Simulation summary

With PBE, we obtain for bromargyrite (silver bromide) a computed Eg (direct) of 2.43 eV. In the lab, AgBr (phase not stated) shows a smallest direct gap of 4.44 eV (4.2 K, exciton peak plus binding energy, optical absorption). Calculations on In2Na2GeS6 (space group Cc) with PBE0 yield a computed Eg (direct) of 4.13 eV. Measurements on it find a band gap of 3.17 eV (powder, 298 K, UV-vis diffuse reflectance). Calculations on cubic cesium silver bismuth bromide (geometry from r2SCAN plus rVV10 nonlocal correlation) with G₀W₀@HSE06 yield a computed Eg (direct) of 4.07 eV. Measurements on Cs2AgBiBr6 (Fm-3m) find a smallest direct gap of 2.5 eV (film, optical absorption). Calculations on tetrahydroxydiboron (space group P21/c) with HSEsol yield a computed Eg (direct) of 6.19 eV.